{"compound": "tetragonal Fe₆CoNi₅", "space_group": "P4/mmm", "system": "ε_biax = +2% in the (001) plane", "method": "GGA-PBEsol", "lattice constant a [Å]": 3.574, "lattice constant c [Å]": 10.28, "density [g/cm³]": 8.694, "mean distance to the nearest neighbour [Å]": 2.472, "shortest distance from Fe to its first shell of neighbours [Å]": 2.463, "longest distance from Fe to its first shell of neighbours [Å]": 2.527}
{"compound": "tetragonal YRh₂Si₂", "space_group": "I4/mmm", "system": "external pressure of 6 GPa", "method": "r²SCAN", "lattice constant a [Å]": 4.000, "lattice constant c [Å]": 9.827, "density [g/cm³]": 7.411, "mean distance to the nearest neighbour [Å]": 2.507, "shortest distance from Si to its first shell of neighbours [Å]": 2.366, "longest distance from Si to its first shell of neighbours [Å]": 2.385, "experimental value": "YRh2Si2 (I4/mmm) at ambient pressure: a = 4.018, c = 9.897 Å (powder, X-ray diffraction)"}
{"compound": "hexagonal Sc₂InGaS₆", "space_group": "P6̄m2", "method": "r²SCAN", "lattice constant a [Å]": 4.070, "lattice constant c [Å]": 15.37, "density [g/cm³]": 3.517, "mean distance to the nearest neighbour [Å]": 2.500}
{"compound": "TaNi2", "space_group": "I4/mmm", "method": "GGA-PBE", "lattice constant a [Å]": 3.176, "lattice constant c [Å]": 7.893, "density [g/cm³]": 12.44, "mean distance to the nearest neighbour [Å]": 2.601, "experimental value": "a = 3.16, c = 7.95 Å (diffraction)"}
{"compound": "rocksalt strontium monoselenide", "method": "GGA-PBE", "lattice constant a [Å]": 6.295, "density [g/cm³]": 4.435, "mean distance to the nearest neighbour [Å]": 3.148, "experimental value": "a = 6.246 Å (rock salt), density 4.54 g/cm³"}
{"compound": "CsLuC2O6", "space_group": "C2/c", "method": "r²SCAN", "lattice constant a [Å]": 9.007, "lattice constant b [Å]": 9.766, "lattice constant c [Å]": 7.535, "density [g/cm³]": 4.666, "mean distance to the nearest neighbour [Å]": 1.549, "β of the conventional cell [°]": 113.2}
{"compound": "rhombohedral Rb₂Ni₃TiF₁₂", "space_group": "R3̄m", "method": "PBE+U", "lattice constant a [Å]": 7.301, "lattice constant c [Å]": 18.61}
{"compound": "hexagonal Mo₂CoNiP₂", "space_group": "P6̄2m", "system": "external pressure of 3 GPa", "method": "GGA-PBE", "lattice constant a [Å]": 5.787, "lattice constant c [Å]": 7.527, "density [g/cm³]": 8.476, "mean distance to the nearest neighbour [Å]": 2.277, "shortest distance from Ni to its first shell of neighbours [Å]": 2.206, "longest distance from Ni to its first shell of neighbours [Å]": 2.810}
{"compound": "monoclinic BaSrHfTiO₆", "space_group": "Cm", "method": "r²SCAN", "lattice constant a [Å]": 9.905, "lattice constant b [Å]": 5.719, "lattice constant c [Å]": 5.719, "density [g/cm³]": 6.872, "mean distance to the nearest neighbour [Å]": 2.155, "β of the conventional cell [°]": 125.3}
{"compound": "monoclinic SnSi₂O₆", "space_group": "C2", "system": "ε_biax = -1.5% in the (001) plane", "method": "GGA-PBEsol", "lattice constant a [Å]": 9.044, "lattice constant b [Å]": 4.792, "lattice constant c [Å]": 5.718, "density [g/cm³]": 3.630, "mean distance to the nearest neighbour [Å]": 1.669, "shortest distance from O to its first shell of neighbours [Å]": 1.630}
{"compound": "monoclinic BaCo₂Si₂", "space_group": "P2₁/c", "method": "GGA-PBE", "lattice constant a [Å]": 7.695, "lattice constant b [Å]": 6.418, "lattice constant c [Å]": 7.441, "β of the conventional cell [°]": 93.00}
{"compound": "MgPbS2", "space_group": "P4/mmm", "method": "GGA-PBE", "lattice constant a [Å]": 4.034, "lattice constant c [Å]": 5.696, "density [g/cm³]": 5.297, "mean distance to the nearest neighbour [Å]": 2.848}
{"compound": "hexagonal vanadium diboride", "method": "r²SCAN", "lattice constant a [Å]": 2.987, "lattice constant c [Å]": 3.017, "density [g/cm³]": 5.168, "mean distance to the nearest neighbour [Å]": 1.914, "experimental value": "a = 3.006, c = 3.056 Å, density 5.05 g/cm³"}
{"compound": "HfZrTi2Se8", "space_group": "C222", "system": "-1.5% biaxial strain in the (010) plane", "method": "r²SCAN", "lattice constant a [Å]": 7.261, "lattice constant b [Å]": 11.20, "lattice constant c [Å]": 7.263, "density [g/cm³]": 5.608, "mean distance to the nearest neighbour [Å]": 2.555, "shortest distance from Ti to its first shell of neighbours [Å]": 2.534}
{"compound": "rhombohedral Co₄GeSi₃", "space_group": "R3", "method": "GGA-PBEsol", "lattice constant a [Å]": 6.256, "lattice constant c [Å]": 7.712, "density [g/cm³]": 7.483, "mean distance to the nearest neighbour [Å]": 2.313, "shortest distance from Ge to its first shell of neighbours [Å]": 2.347, "longest distance from Ge to its first shell of neighbours [Å]": 2.756}
{"compound": "monoclinic W₃Ge₂Si₄", "space_group": "Cm", "system": "external pressure of 4 GPa", "method": "r²SCAN", "lattice constant a [Å]": 8.522, "lattice constant b [Å]": 3.229, "lattice constant c [Å]": 9.699, "density [g/cm³]": 10.88, "mean distance to the nearest neighbour [Å]": 2.594, "shortest distance from Si to its first shell of neighbours [Å]": 2.576}